Calculated properties

Task: estimate the vdW-DF2 result for ordered Pt2AgIn0.5Ga0.5 (space group P4/mmm) (+2% biaxial strain in the (001) plane).
Answer: calculated band gap 0.00 eV

Task: estimate the r²SCAN result for β-Li3TaO4 (space group C2/c).
Answer: calculated band gap 5.09 eV
Experiment gives it a smallest direct gap of 4.85 eV (diffuse reflectance).

Task: estimate the GW (G0W0 from HSE06) result for LiLa2AuO2Te2 (space group P-4m2).
Answer: calculated band gap 2.51 eV

Task: estimate the HISS result for intermetallic Zr2NbRh2 (space group Immm).
Answer: calculated band gap 0.00 eV

Task: estimate the GW (G0W0 from r2SCAN) result for Li2Ba7Cd2P12O40 (space group P-1).
Answer: calculated band gap 6.81 eV

Q: What does N12-SX give for the strontium copper selenide SrCuSe2 (space group P4/mmm)?
A: The calculated band gap is 0.00 eV.

Task: estimate the HISS+SOC result for C16H12N2O8PtS4 (space group P-1) (at 2 GPa).
Answer: calculated band gap 2.20 eV

Q: What does GGA-PBEsol give for Pd2AuAgSn4 (space group P-3m1) (+1.5% uniaxial strain along [0001], other dimensions held)?
A: The calculated band gap is 0.00 eV.

Q: What does PBE0 give for SiO2 (space group I4_1/amd)?
A: The calculated band gap is 9.22 eV.
Experiment gives SiO2 (phase not stated) a band gap of 9.0 eV (300 K).

Task: estimate the HISS+SOC result for the cesium silver gold sulfide Cs2AgAuS2 (space group P-6m2) (P-6m2 order with 50% unlike pairs).
Answer: calculated band gap 1.06 eV

Q: What does HSEsol+SOC give for ZnN2 (space group C2/m)?
A: The calculated band gap is 0.00 eV.

Task: estimate the HSE06 result for Ga2STe2 (space group Imm2).
Answer: calculated band gap 2.42 eV